rev-vdW-DF2 predicts that CdI2-type FeBr₂ has a volume of 24.2 Å³ per atom. In the lab, FeBr2 (P-3m1) shows a volume of 25.63 Å³/atom (293 K, diffraction).
MACE-MPA-0 (machine-learned potential) predicts that CaSn (space group Cmcm) has a volume of 30.7 Å³ per atom.
PBE+D3(BJ) gives SbAsP₂ (space group P1) a volume of 21.2 Å³ per atom.
GGA-PBEsol predicts that In₄GaP₃As₂ (space group Cm) has a volume of 25.5 Å³ per atom.